{"formula": "β-gallium oxide", "expt.": "band gap = 4.6 eV (beta, monoclinic, powder, 300 K, diffuse reflectance)", "xc": "GLLB-SC", "computed band-gap energy [eV]": 4.9}
{"formula": "rhombohedral Mn₄Cu", "sg": "R3̄m, no. 166", "xc": "DFT (PBEsol)", "computed band-gap energy [eV]": 0.0}
{"formula": "marcasite-type iron diselenide(100) surface", "sg": "Pnnm, no. 58", "case": "11.8 Å thin film", "xc": "WC", "remark": "doubtful", "work function Φ [eV]": 4.6}
{"formula": "inverse Heusler Mn2CoSi", "sg": "F-43m", "xc": "DFT (PBEsol)", "remark": "doubtful: the average over energy may be far from the value at the Fermi level itself, and can even change the other way", "near-EF spin polarization [%]": 73.82}